Simulation summary

Formula	Space group	Method	Remark	Computed band gap E<sub>g</sub> [eV]	measured
rhombohedral KDyO2	R-3m, No. 166	r2SCAN	4f levels left out	4.48	-
Bi<sub>7</sub>O<sub>5</sub>F<sub>11</sub>	C2	HSE06	-	5.31	band gap = 4.05 eV (UV-vis diffuse reflectance)
KAuI<sub>3</sub>	P2<sub>1</sub>/c	HSE06	-	0.85	-
Nd<sub>2</sub>O<sub>2</sub>(O<sub>2</sub>)	C2/m	HSE06	4f levels left out	5.16	-
Cu<sub>6</sub>ZnSi	P-6m2	r2SCAN	-	0.00	-
Ir3Si2	P-6m2	r2SCAN	-	0.00	-
beta-Ge3N4	P63/m	r2SCANh	-	3.59	-
Ba<sub>8</sub>Sr<sub>7</sub>TcO<sub>2</sub>(O<sub>2</sub>)<sub>15</sub>	P1	HSE06	-	3.22	-
Ag<sub>2</sub>Ga<sub>2</sub>Te<sub>3</sub>Se	C2	an optimally tuned hybrid with spin-orbit coupling	-	1.30	-
SmCrB<sub>4</sub>	Pbam	HSE06	4f levels left out	0.00	-
BaLaCuTe3	Cmcm	HSE06	-	1.37	-
MnCl<sub>2</sub>	P-3m1	HSE06	-	5.23	-
Li<sub>16</sub>Mn<sub>7</sub>WTe<sub>8</sub>O<sub>48</sub>	P1	r2SCAN+U	-	0.40	-
NaTi<sub>2</sub>SbO<sub>6</sub>	P4mm	G0W0 with spin-orbit coupling	-	3.89	-
calcite-type GaBO<sub>3</sub>	-	HSE06	-	6.24	-
NaDySe<sub>2</sub>	R-3m	DD-r2SCANH	4f levels left out	3.18	-